Calculated properties

We ran hybrid DFT (HSE06) on Sr11P6O2 (space group C2) and found that its calculated smallest direct band-gap energy E$_g$,dir is 1.75 eV.
When La2Mo3O12 (space group C2/c) is calculated with hybrid DFT (HSE06), the calculated smallest direct band-gap energy E$_g$,dir is 5.10 eV. In experiments on it, the band gap is 3.6 eV (crystalline La2Mo3O12 with isolated MoO4 tetrahedra, powder, diffuse reflectance).
We ran DFT (r2SCAN) on Y2ZnF8 (space group C2) and found that its calculated smallest direct band-gap energy E$_g$,dir is 6.93 eV.
We ran hybrid DFT (HSE06) on hexagonal Ba$_3$SrRu$_2$O$_9$ (space group No. 194) and found that its calculated smallest direct band-gap energy E$_g$,dir is 2.67 eV.
We ran hybrid DFT (HSE06) on Mg2SnI6 (space group R3m) and found that its calculated smallest direct band-gap energy E$_g$,dir is 3.28 eV.
When orthorhombic Ba$_2$Nb$_2$O$_7$ (space group No. 62) is calculated with hybrid DFT (HSE06), the calculated smallest direct band-gap energy E$_g$,dir is 4.10 eV.
When andalusite-type Al$_2$GeO$_5$ is calculated with hybrid DFT (HSE06), the calculated smallest direct band-gap energy E$_g$,dir is 5.70 eV and the calculated fundamental gap including spin–orbit effects is 5.70 eV.
We ran DFT (r2SCAN) on orthorhombic Na$_4$NbAlAs$_4$ (space group No. 23) and found that its calculated smallest direct band-gap energy E$_g$,dir is 0.89 eV and its calculated fundamental gap including spin–orbit effects is 0.80 eV.
We ran hybrid DFT (HSE06) on LuTmCl₆ (space group R3̄, No. 148) (remark: 4f levels left out) and found that its calculated smallest direct band-gap energy E$_g$,dir is 6.42 eV.
We ran hybrid DFT (HSE06) on monoclinic Hf$_4$As$_8$O$_{27}$ (space group No. 4) and found that its calculated smallest direct band-gap energy E$_g$,dir is 4.62 eV and its calculated fundamental gap including spin–orbit effects is 4.59 eV.
We ran hybrid DFT (HSE06) on Mg4Se3Br2 (space group Fdd2) and found that its calculated smallest direct band-gap energy E$_g$,dir is 3.89 eV and its calculated fundamental gap including spin–orbit effects is 3.05 eV.
We ran r2SCANh on tetragonal ZnGeN$_2$ (zinc germanium nitride) (space group No. 115) and found that its calculated smallest direct band-gap energy E$_g$,dir is 2.35 eV, its calculated fundamental gap including spin–orbit effects is 2.34 eV, its calculated density is 6.16 g/cc and its E$_{hull}$ (compound itself excluded from the hull) is 53 meV per atom. Measurements on ZnGeN2 (Pna21) find a band gap of 3.2 eV. Measurements on ZnGeN2 (beta-NaFeO2-type orthorhombic, Pna21) find a band gap of 3.4 eV (powder, UV-vis diffuse reflectance).
We ran hybrid DFT (HSE06) on monoclinic InGaS$_2$ (space group No. 15) and found that its calculated smallest direct band-gap energy E$_g$,dir is 2.16 eV.
We ran hybrid DFT (HSE06) on antiperovskite Sr$_3$GeO (space group No. 62) and found that its calculated smallest direct band-gap energy E$_g$,dir is 0.73 eV.
We ran DFT (PBEsol) on trigonal Ti$_2$SnO$_6$ (space group No. 162) and found that its calculated smallest direct band-gap energy E$_g$,dir is 2.38 eV.
When triclinic AgBi$_2$TaTe$_2$O$_{10}$ (space group No. 2) is calculated with hybrid DFT (HSE06), the calculated smallest direct band-gap energy E$_g$,dir is 4.00 eV, the calculated fundamental gap including spin–orbit effects is 3.50 eV, the calculated density is 7.52 g/cc and the E$_{hull}$ (compound itself excluded from the hull) is 67 meV per atom.
When high-temperature barium metasilicate is calculated with hybrid DFT (HSE06), the calculated smallest direct band-gap energy E$_g$,dir is 6.50 eV and the calculated fundamental gap including spin–orbit effects is 6.37 eV.
We ran hybrid DFT (HSE06) on trigonal ZnTiN$_2$ (zinc titanium nitride) (space group No. 156) and found that its calculated smallest direct band-gap energy E$_g$,dir is 2.50 eV.
We ran hybrid DFT (HSE06) on NbSiO4 (space group I41/amd) and found that its calculated smallest direct band-gap energy E$_g$,dir is 2.58 eV.
We ran hybrid DFT (HSE06) on tetragonal Ba$_8$O$_7$(O$_2$) (space group No. 127) and found that its calculated smallest direct band-gap energy E$_g$,dir is 3.44 eV.
We ran hybrid DFT (HSE06) on trigonal Ag$_2$SnF$_6$ (space group No. 162) and found that its calculated smallest direct band-gap energy E$_g$,dir is 3.40 eV.
When Sn3O4 (space group P21/c) is calculated with hybrid DFT (HSE06), the calculated smallest direct band-gap energy E$_g$,dir is 2.76 eV.
We ran DFT (PBEsol) on alpha-ferric oxide (space group No. 167) and found that its calculated smallest direct band-gap energy E$_g$,dir is 0.35 eV. In experiments on it, the smallest direct gap is 2.58 eV (corundum, photoelectrochemical spectral response).
We ran HSE06+D3 on tetragonal Ag$_2$ZnGeTe$_4$ (space group No. 82) and found that its calculated smallest direct band-gap energy E$_g$,dir is 1.05 eV, its calculated fundamental gap including spin–orbit effects is 0.83 eV, its calculated density is 6.17 g/cc and its E$_{hull}$ (compound itself excluded from the hull) is 20 meV per atom.